Computed values

## Pd11Ni2Ga3Al2 in C2/m, #12
PBE results
mean atomic volume: 15 Å^3/atom

## LiHNb2O6 in R3, #146
MACE-MPA-0 (machine-learned potential) results
mean atomic volume: 10 Å^3/atom

## FeCoMn2B4 in Pm, #6
SevenNet-l3i5 (machine-learned potential) results
bulk modulus B: 232 GPa

## HfWO5 in C2, #5, +1.2% biaxial strain parallel to (100)
r2SCAN results
mean atomic volume: 12 Å^3/atom

## lead zirconate titanate 50/50 in I4mm, #107, +0.75% biaxial strain parallel to (001)
PBEsol results
strain component in the direction normal to (001): -0.938 %

## wurtzite lanthanum mononitride
r2SCAN results
mean atomic volume: 22 Å^3/atom
experiment: LaN (Fm-3m): volume = 18.50 Å³/atom (diffraction)

## VSeTe, two-dimensional structure, in-plane strain: -0.5%, biaxial
PBEsol results
electron affinity χ: 5.2 eV

## Ruddlesden-Popper Sr3Mo2O7 in I4/mmm, +2% biaxial strain in the (001) plane, other dimensions held
PET-OMAD-S (machine-learned potential) results
strain energy: 11.63 meV per atom
avg. in-plane stress (+ = tension): 6.644 GPa

## PtCuAl4 in Cmmm, #65
r2SCAN results
mean atomic volume: 17 Å^3/atom

## MgZn3O4 in Pmm2, #25, -1.5% biaxial strain parallel to (001)
BLYP+D3 results
mean atomic volume: 12 Å^3/atom

## Ta5NbC6 in C2/m, #12, uniaxial [100] strain of -0.8%
r2SCAN results
mean atomic volume: 11 Å^3/atom

## HfSn3O8 in P2/m, #10
PBE results
avg. NN distance at the Sn site (6 neighbors): 2.088 angstrom